We ran r2SCAN+SOC on LaYCu2In6 (Amm2) and found that its theoretical energy band gap is 0.0 eV. When Cd2HgS2Te (Imm2) (-1.5% biaxial strain in the (010) plane) is calculated with HSE, the average volume per atom is 28 Å³ per atom. When Sr2TaNO3 (Cmcm) is calculated with SevenNet-0 (machine-learned potential), the lowest ω_opt(Γ) (< 0 if imaginary) is -79.14 cm⁻¹. When RbPCl3F (P1) (on the lattice of RbAsCl3F) is calculated with r²SCAN (remark: without LO-TO splitting), the maximum zone-center phonon frequency (no LO-TO splitting) is 783 cm⁻¹. We ran CAM-B3LYP on K2LaYO4 (P2/m) and found that its theoretical energy band gap is 8.3 eV. When Ca3InO (Pm-3m) (at 6 GPa) is calculated with LAK, the density of states within about 0.2 eV of the Fermi energy is 0.619 states/eV per atom. We ran GGA-PBEsol on MgZrPtAg (F-43m) and found that its average volume per atom is 18 Å³ per atom. We ran GGA-PBEsol on Mg2NiN2 (C2/m) (+1.5% biaxial strain in the (001) plane) and found that its average volume per atom is 12 Å³ per atom. When Pb3Sn2SeTe4 (I4mm) is calculated with HSE, the theoretical lowest direct band-gap energy E_dir is 0.543 eV. When Cu2CdSiS4 (I-42m) is calculated with r²SCAN (remark: without LO-TO splitting), the maximum zone-center phonon frequency (no LO-TO splitting) is 506 cm⁻¹. When Fe2CoPb (F-43m) is calculated with GGA-PBEsol, the magnetic moment is 1.4 μB/atom. When NiAs-type MgTe (+4.5% shear strain between [1-100] and [11-20]) is calculated with BEEF-vdW, the theoretical energy band gap is 0.9 eV. Experimentally, unstrained MgTe (phase not stated) has a band gap of 3.49 eV. We ran HSE on La2Al2Se (R-3m) and found that its theoretical energy band gap is 0.0 eV. When AlGa3P2Bi2 (C2) is calculated with B3LYP, the theoretical energy band gap is 1.0 eV. When WMnNiAl (F-43m) is calculated with GGA-PBEsol, the density of states within about 0.2 eV of the Fermi energy is 1.155 states/eV per atom, the average band velocity magnitude at E_F is 2.520 10⁵ m/s, the Voigt–Reuss–Hill shear modulus is 50.83 GPa, the aggregate Young's modulus Y (VRH) is 142.5 GPa, the C11 is 257.2 GPa and the C12 is 234.2 GPa. When zinc-blende BeS (F-43m) (-3% biaxial strain in the (001) plane) is calculated with GGA-PBEsol, the elastic strain energy is 15.27 meV per atom and the mean in-plane stress σ_∥ (positive = tensile) is -5.785 GPa. We ran HSE06+BSE on SrGa4O7 (C2/c) and found that its 589 nm refractive index with excitonic contributions included is 1.875. We ran r²SCAN on InGaAlVAs4 (Pm) and found that its magnetic moment is 0.2 μB/atom. When Sn3Zn2SeSTe3 (Cm) (on the lattice of Pb3Zn2SeSTe3) is calculated with HSE, the mean nearest-neighbour (NN) spacing is 2.638 Å and the average distance from the Sn site to the atoms in its nearest-neighbour shell is 3.075 Å. When Gd2BiO2 (I4/mmm) (+1% uniaxial strain along [001]) is calculated with PBEsol+SOC, the magnetic moment is 2.8 μB/atom. We ran GGA-PBEsol on Sr3S2Te (P-3m1) and found that its average volume per atom is 29 Å³ per atom. When rock-salt GaN (Fm-3m) (+1.5% biaxial strain in the (110) plane) is calculated with r2SCAN+D4, the average volume per atom is 10 Å³ per atom. Measurements on unstrained GaN (P63mc) find a volume of 11.52 Å³/atom (diffraction). We ran HSE on Zr2CuAs4 (P-4m2) (remark: doubtful: it includes the strain energy of another functional's geometry) and found that its E_f is -0.8 eV/atom. We ran vdW-DF-C09 on AsSeCl (P3m1) (+3% biaxial strain in the (0001) plane, other dimensions held) and found that its lowest ω_opt(Γ) (< 0 if imaginary) is 102.7 cm⁻¹. We ran MACE-MPA-0 (machine-learned potential) on InGa5B2P8 (R3m) (on the lattice of InGa5B2As8) and found that its lowest ω_opt(Γ) (< 0 if imaginary) is 34.20 cm⁻¹. We ran r²SCAN on TiPd7 (Fm-3m) (+1.5% biaxial strain in the (001) plane) and found that its ρ is 10.98 g/cm^3, its mean nearest-neighbour (NN) spacing is 2.752 Å, its min. Ti–1NN distance is 2.752 Å, its maximum distance from Ti to its first-shell neighbors is 2.801 Å and its ε_⊥ (normal to the (001) plane) is -2.122 %. We ran PBEsol+DMFT on VWCN (Pm) (on the lattice of TaWCN) and found that its largest screened d-shell local moment in the paramagnetic phase is 0.076 Bohr magnetons, its maximum instantaneous local moment of a d shell is 1.739 Bohr magnetons and its quasiparticle mass enhancement is 1.180. We ran HSE on Ru5Ni (P4/mmm) (on the lattice of Fe5Ni) and found that its theoretical energy band gap is 0.0 eV. We ran r²SCAN on Ag2HgSiSe4 (Pmn21) (on the lattice of Ag2HgSiS4) and found that its mean nearest-neighbour (NN) spacing is 2.351 Å and its average distance from the Se site to the atoms in its nearest-neighbour shell is 2.246 Å. We ran r²SCAN on ordered Cd0.25Zn0.75S (Amm2) (-1.6% biaxial strain in the (001) plane) and found that its elastic strain energy is 2.725 meV per atom and its mean in-plane stress σ_∥ (positive = tensile) is -1.323 GPa. We ran HSE on SrFe2O6 (P-31m) (remark: not the ground state) and found that its magnetic moment is 0.7 μB/atom. We ran GGA-PBEsol on Mg5ZnO6 (P-6m2) (+2% biaxial strain in the (11-20) plane) and found that its average volume per atom is 11 Å³ per atom.